Within r2SCAN, Co2Ir (Cm) is found to have a bulk modulus B_0 of 261 GPa.
Within r2SCAN, CoSb2O6 (P42/mnm) is found to have a bulk modulus B_0 of 201 GPa.
hexagonal LiPd (P-6m2) was studied in r2SCAN, where its bulk modulus B_0 equals 88 GPa.
Sr3CdO (P4/mmm) was studied in r2SCAN, where its bulk modulus B_0 equals 38 GPa.
Fe2TiO5 (P-1) was studied in r2SCAN, where its bulk modulus B_0 equals 131 GPa.
Within r2SCAN+U, Ca7CuV8O16 (C2/m) is found to have a bulk modulus B_0 of 153 GPa.
Within r2SCAN, Sr3LaV3O10 (P4/mmm) is found to have a bulk modulus B_0 of 177 GPa.
hexagonal LaSiO3F (P-62c) was studied in r2SCAN, where its bulk modulus B_0 equals 113 GPa.
orthorhombic La3Zn3Ga2 (Cmcm) was studied in r2SCAN+rVV10, where its bulk modulus B_0 equals 56 GPa.
Within r2SCAN, tetragonal Tb2PdAg (P4/mmm) is found to have a bulk modulus B_0 of 84 GPa.
Within r2SCAN+rVV10, β-gallium(III) oxide (C2/m) is found to have a bulk modulus B_0 of 186 GPa. As measured, it has a bulk modulus of 182.6 GPa (single crystal, resonant ultrasound spectroscopy).
Mn3OF5 (C2/m) was studied in r2SCAN+U, where its bulk modulus B_0 equals 101 GPa.
beta-MoB2 (R-3m) was studied in r2SCAN+rVV10, where its bulk modulus B_0 equals 315 GPa. Measurements on it find a bulk modulus of 314 GPa (powder, synchrotron XRD in diamond anvil cell to 24.1 GPa).
Ga3O3(PO4) (R3m) was studied in r2SCAN+rVV10, where its bulk modulus B_0 equals 177 GPa.
Within r2SCAN, tetragonal Sc2BC2 (I4/mmm) is found to have a bulk modulus B_0 of 147 GPa.
Within r2SCAN, monoclinic Gd4N2Se3 (C2/m) is found to have a bulk modulus B_0 of 69 GPa.
Within r2SCAN+U, trigonal ZnGa8V7O24 (P-3m1) is found to have a bulk modulus B_0 of 213 GPa.
TiVC2 (R-3m) was studied in r2SCAN, where its bulk modulus B_0 equals 293 GPa.
tetragonal Gd2MnAl4Si2 (I4/mmm) was studied in r2SCAN, where its bulk modulus B_0 equals 88 GPa.
ZrWTc2 (Fm-3m) was studied in r2SCAN, where its bulk modulus B_0 equals 251 GPa.
Within r2SCAN, monoclinic Ta6C5 (C2/m) is found to have a bulk modulus B_0 of 291 GPa.
Within r2SCAN+rVV10, hexagonal Sc2ZnN (P63/mmc) is found to have a bulk modulus B_0 of 108 GPa.
hexagonal ErCu4Be (P-6m2) was studied in r2SCAN, where its bulk modulus B_0 equals 124 GPa.
cubic zinc selenide (Fm-3m) was studied in r2SCAN+rVV10, where its bulk modulus B_0 equals 85 GPa. Experimentally, ZnSe (F-43m) has a bulk modulus of 64.9 GPa (polycrystal, ultrasonic pulse-echo overlap).